- W3MoS2Se6 in Pm: PBE+D3(BJ) heat of formation -0.68 eV atom⁻¹
- MoTe2, sheet, +4.8% uniaxial strain along a shortest lattice vector: DFT (PBE) (remark: without LO-TO splitting) highest optical phonon frequency at Γ 276 cm^-1
- GaAlAsSb in R3m: r²SCAN+rVV10 bulk modulus K 65 GPa
- NaBaZrBiO6 in F-43m: WC theoretical bandgap 1.45 eV
- CuTe2Br, sheet, on the lattice of CuTe2Cl: PET-MAD-S 1.6 (machine-learned potential) lowest Γ-point phonon frequency excluding acoustic modes (imaginary reported as negative) 44.76 cm^-1
- hexagonal YPdAl in P-62m: r²SCAN+rVV10 DOS near EF (about ±0.2 eV) 0.632 states/eV per atom
- MnPtS2 in P-3m1: SCAN (remark: not the ground state) DOS near EF (about ±0.4 eV) 0.572 states/eV per atom, highest spin moment of any atom 3.950 μB
- AgBi2S3Br in P21/m, +2.4% uniaxial strain along [100]: HSE06 hybrid DFT theoretical bandgap 1.30 eV
- NbN in Fm-3m, at 4 GPa: PET-OMAD-S (machine-learned potential) V/N 10.4 Å³/atom [experiment: NbN (Fm-3m) at ambient pressure: volume = 10.57 Å³/atom (diffraction)]
- SnZnO2 in P4mm, at 6 GPa: HSE06@PBE theoretical bandgap 1.24 eV
- Hf4TaC5 in R-3m, +1% biaxial strain in the (10-10) plane: DFT (PBEsol) lattice parameter c 40.01 Å, ρ 13.10 g cm⁻³, ⟨dNN⟩ 2.273 Å, shortest Hf–X distance (X in the first shell) 2.281 Å, longest Hf bond length in the first coordination shell 2.329 Å, lattice strain Δd/d0 of the (10-10) planes -0.498 %
- Fe3N in P6322, -2% biaxial strain in the (11-20) plane: MACE-MPA-0 (machine-learned potential) E(ε) − E(0) 7.586 meV/atom, ⟨σ∥⟩ (tension positive) -6.064 GPa
- Sc2GaAlSe6 in R3: HSE06 hybrid DFT theoretical bandgap 1.78 eV
- RhAl3 in P4/mmm: DFT (PBE) DOS near EF (about ±0.2 eV) 0.394 states/eV per atom
- Ga2AlN3 in Cm, -0.75% biaxial strain in the (001) plane: PBE0@PBE theoretical bandgap 4.40 eV [experiment: Ga2AlN3 (alloy, P63mc): band gap = 4.09 eV (film, photoluminescence peak)]
- TaHfPt2Te8 in P2/m: PET-MAD-S 1.6 (machine-learned potential) (remark: doubtful: it relaxed to a cell whose proportions differ from the given one's by over 8%; without LO-TO splitting) highest optical phonon frequency at Γ 170 cm^-1